Formula  Symmetry  System  experimental value  Method  Remark  Result
AlSe  P6$_3$/mmc  -  -  MS2  doubtful: it includes the strain energy of another functional's geometry  heat of formation -0.4 eV/atom
MgYAu$_2$Hg$_2$  P$\bar{3}$m1  -  -  r²SCAN  -  DOS within ~0.2 eV of E$_F$ 0.425 states/eV per atom
MgZn4SSe4  I-4m2  -  -  GGA-PBEsol  -  heat of formation -0.8 eV/atom
stannite Cu$_2$ZnSiS$_4$  -  -  -  PET-OMAD-S (machine-learned potential)  -  C44 50.34 GPa; Poisson's ratio (Voigt–Reuss–Hill average) 0.323; isotropic aggregate V$_P$ 5.733 km s⁻¹; transverse elastic wave velocity in the polycrystal 2.933 km s⁻¹; elastic Debye temperature θ$_D$ 376.4 K
D03 Mg$_3$Nd  -  -  -  HSE  -  calculated electronic band gap 0.0 eV
MgZr$_2$In$_3$  P4/mmm  -  -  optB86b-vdW  -  DOS within ~0.4 eV of E$_F$ 0.591 states/eV per atom
CaZrIr2  P4/mmm  -3% biaxial strain in the (001) plane  -  GGA-PBEsol  -  V/N 18 Å³ per atom
perovskite Sc$_3$AlN  -  -  -  PET-OMAD-S (machine-learned potential)  -  bulk modulus B 108 GPa
K2LiF3  C2/c  -  -  HSE06+BSE  -  electron–hole binding energy of the lowest direct excitonic state 1.738 eV; lowest bright exciton energy 6.035 eV; refractive index at 589 nm including excitonic effects 1.468
AgBC$_4$N$_4$  P$\bar{4}$3m  +2.25% axial strain along [111] at fixed cross-section  -  HSE  -  calculated electronic band gap 6.0 eV
NbRuRhAl  P4mm  -  -  OFR2  -  DOS within ~0.2 eV of E$_F$ 0.633 states/eV per atom; mean Fermi velocity ⟨v$_F$⟩ 4.131 10⁵ m/s
Ti$_3$GaC  Pm$\bar{3}$m  -  -  SG4  without LO-TO splitting  highest phonon wavenumber at q = 0 (without LO–TO splitting) 723 cm-1
SrRu2O6  P-31m  -  highest zone-centre phonon = 632.5 cm⁻¹ (layered hexagonal, Ru honeycomb, powder, 300 K, polarized Raman)  SevenNet-l3i5 (machine-learned potential)  without LO-TO splitting  highest phonon wavenumber at q = 0 (without LO–TO splitting) 579 cm-1
NiWO4  P2/c  -  ordered moment = 2.25 μB (for Ni, by neutron diffraction, on a single crystal)  PBEsol0  not the ground state  maximum atom-resolved spin moment 1.733 Bohr magnetons
Sn5SiN8  Pm  -  -  PET-MAD-S 1.6 (machine-learned potential)  doubtful: the cell and its end members may not have kept one structure  energy of mixing ΔE$_{mix}$ (reference states: Si$_3$N$_4$ and Sn$_3$N$_4$, both in space group P63/m) 79.45 meV atom⁻¹
Cu$_3$Sn$_4$  C2/m  -  -  r²SCAN  -  lowest Γ-point phonon frequency excluding acoustic modes (imaginary reported as negative) 62.44 cm-1
NiAl$_2$  P2$_1$/m  -  -  GGA-PBEsol  -  electron-phonon coupling strength λ 0.422; electron mean free path at 300 K 7.029 nm
PbBi$_2$SnO$_6$  R3  -  -  r²SCAN  -  calculated density 8.868 g/cm^3; average nearest-neighbor distance 2.172 angstrom; a 6.036 angstrom; cell length c 14.95 angstrom; Sn-site bond length averaged over the 3 nearest neighbours 2.064 angstrom
GeSi$_2$  I4$_1$/amd  (001) biaxial strain, ε = +0.8%  -  TASK  -  calculated lowest direct bandgap 0.753 eV
Ta$_2$WCo  Fm$\bar{3}$m  -  -  rSCAN  -  net magnetic moment μ 0.3 μB per atom
Fe3CoNi2  Pmmm  -  -  optPBE-vdW  -  net magnetic moment μ 1.7 μB per atom
γ-Si$_3$N$_4$  Fd$\bar{3}$m  (111) biaxial strain, ε = +3%  unstrained Si3N4 (beta, P63/m): highest zone-centre phonon = 1045 cm⁻¹ (ceramic, 300 K, micro-Raman)  HSE  without LO-TO splitting  highest phonon wavenumber at q = 0 (without LO–TO splitting) 936 cm-1
Y$_2$Si$_3$  Fdd2  -  -  GGA-PBEsol  -  heat of formation -0.7 eV/atom
LaCu$_2$InO$_4$  P$\bar{3}$m1  -  -  B3PW91  -  calculated electronic band gap 2.0 eV
Ca$_2$La$_4$CoNi$_3$  Cm  (001) biaxial strain, ε = -1%  -  HSE12s  -  V/N 27 Å³ per atom
Hf$_4$Ti$_4$BiAsSb$_2$  Amm2  -  -  PBEsol+DMFT  -  max. long-lived d moment (PM state) 0.240 Bohr magnetons; largest equal-time local magnetic moment of any d shell 1.652 Bohr magnetons; quasiparticle mass enhancement 1.230
MgPd$_2$Ga  Fm$\bar{3}$m  -  -  HSE  doubtful: it includes the strain energy of another functional's geometry  heat of formation -0.9 eV/atom
ScAu$_2$Si$_2$  I4/mmm  -  -  SevenNet-l3i5 (machine-learned potential)  -  heat of formation -0.4 eV/atom
Zn2Cd2Se2TeS  P1  -  -  AM05  -  heat of formation -0.6 eV/atom
Ga4CO4  I-4  -  -  LDA  -  V/N 13 Å³ per atom
SOF$_2$  P1  -  -  r2SCAN+D3(BJ)  -  lowest Γ-point phonon frequency excluding acoustic modes (imaginary reported as negative) 71.86 cm-1
BaCaSiBi  Pmmm  -  -  HSE  -  bulk modulus B 36 GPa